Benchmark for Mn2GeO4 (Pnma)

Transverse speed of sound. Calculations give 3.13 km/s with r2SCAN+U. Experiment gives 3.3 km/s (olivine structure, polycrystal, bulk density 4.72 g/cm3) and 3.39 km/s (olivine structure, polycrystal, bulk density 4.72 g/cm3).

Bulk modulus. Calculations give 122 GPa with DFT-r2SCAN and 121 GPa with r2SCAN+U. Experiment gives 123 GPa (olivine, powder, 300 K, high-pressure synchrotron x-ray diffraction).

Longitudinal speed of sound. Calculations give 6.19 km/s with r2SCAN+U. Measurements give 6.1 km/s (olivine structure, polycrystal, bulk density 4.72 g/cm3).